Computed values

ordered Ba0.5Sr0.5Ru2P2 (Cmmm, #65) was studied in r²SCAN+SOC, where its cell volume per atom equals 19.3 Å³ per atom.
Within DFT-r2SCAN, ordered Sn0.25Si0.75 (P-3m1, #164) (at 3 GPa) (remark: without LO-TO splitting) is found to have a highest phonon wavenumber at q = 0 (without LO–TO splitting) of 500 cm^-1.
Within DFT-HSE06, C1 Ge7 (Pmm2, #25) is found to have a cell volume per atom of 19.8 Å³ per atom.
Cd1 I4 Li2 (P-42m, #111) (+1.2% biaxial strain in the (001) plane) was studied in DFT-PBEsol, where its lowest optical-branch frequency at the BZ center (negative for an imaginary mode) equals 37.52 cm^-1, its direction-averaged optical dielectric constant equals 3.857, its n_avg (long-wavelength limit, mean over directions) equals 1.964 and its optical anisotropy Δn (ne − no) equals -0.006.
Mn2 S4 Sn1 (Cmmm, #65) was studied in rev-vdW-DF2+SOC, where its magnetic moment per atom equals 0.00 μB per atom.
Ni1 Ta1 (P4/nmm, #129) (on the lattice of TaPd) was studied in DFT (LDA), where its calculated bandgap energy equals 0.00 eV.
Within r²SCAN+rVV10, Al2 In2 N3 P1 (Pmm2, #25) is found to have a calculated lowest direct band-gap energy E_dir of 0.382 eV.
Within evGW@r²SCAN, As1 La2 Nb1 O8 (I-4m2, #119) (+2% biaxial strain in the (100) plane) is found to have a calculated bandgap energy of 7.60 eV.
CuHg2GaTe2S2 (P1) was studied in DFT-HSE06, where its cell volume per atom equals 26.3 Å³ per atom.
Ge1 Si1 Ta1 (F222, #22) was studied in DFT-r2SCAN, where its cell volume per atom equals 15.4 Å³ per atom.
Ba1 Ga4 Ge3 (P4/mmm, #123) was studied in r²SCAN+SOC, where its formation energy from the elements equals -0.19 eV per atom.
Cu4 K1 P3 (R-3m, #166) was studied in DFT-r2SCAN, where its a equals 3.837 Å, its unit-cell parameter c equals 32.53 Å, its density ρ equals 4.639 g/cm3 and its average nearest-neighbour interatomic distance equals 2.395 Å.
Within DFT-r2SCAN, NaKInGaF6 (F-43m) (remark: doubtful: two programs disagree under PBEsol) is found to have a directionally averaged hole effective mass (harmonic mean) of 1.463 m_e.
ZnCdGeSiAs4 (I-4) was studied in HISS, where its cell volume per atom equals 23.0 Å³ per atom.
Within optB86b-vdW, Sr5Bi2O2 (P4/mmm) is found to have an effective mass of electrons of 0.17 m_e.
Within DFT-r2SCAN, Mg1 Sn5 (P-62m, #189) (+1.5% uniaxial strain along [0001]) (remark: doubtful) is found to have a strain-induced change in total energy of 1.268 meV/atom.
Within DFT-r2SCAN, C3 Nb1 Ta1 V1 (Imm2, #44) is found to have an a of 3.099 Å, a lattice parameter b of 4.390 Å, a unit-cell parameter c of 9.284 Å, a density ρ of 9.488 g/cm3 and an average nearest-neighbour interatomic distance of 2.166 Å.
Co5 Cu1 (P-62m, #189) was studied in PBEsol+DMFT, where its maximum long-time d-shell magnetic moment in the paramagnetic phase equals 0.881 Bohr magnetons, its maximum instantaneous local moment of a d shell equals 1.637 Bohr magnetons and its m*/m_band equals 2.487.
Al3 V1 Zr2 (R-3m, #166) (-1.2% uniaxial strain along [0001]) was studied in HSE12s (remark: doubtful), where its cell volume per atom equals 17.9 Å³ per atom.
Within vdW-DF-C09, Ir (R-3m) is found to have a density of states within about 0.2 eV of the Fermi energy of 1.080 states/eV per atom and an average electron speed at the Fermi level of 5.349 10⁵ m/s.
Au2 Ba1 Sn2 (I4/mmm, #139) (on the lattice of BaAu2Ga2) was studied in DFT-PBEsol, where its density of states within about 0.2 eV of the Fermi energy equals 0.398 states/eV per atom.
Ba1 Bi2 S4 (R-3m, #166) was studied in r²SCAN+rVV10+SOC, where its formation energy from the elements equals -0.92 eV per atom.
Ca1 Ge1 (Cmcm, #63) was studied in DFT-PBEsol, where its density of states within about 0.4 eV of the Fermi energy equals 0.433 states/eV per atom and its frequency of the highest optical mode at Γ in the computed cell equals 221.4 cm^-1.
Within PET-OMAD-S (machine-learned potential), Ni2In-type CaH2 (P63/mmc) (started as P63/mmc) is found to have a cell volume per atom of 10.7 Å³ per atom. When CaH2 (Pnma) is measured, the volume is 12.23 Å³/atom (293 K, diffraction).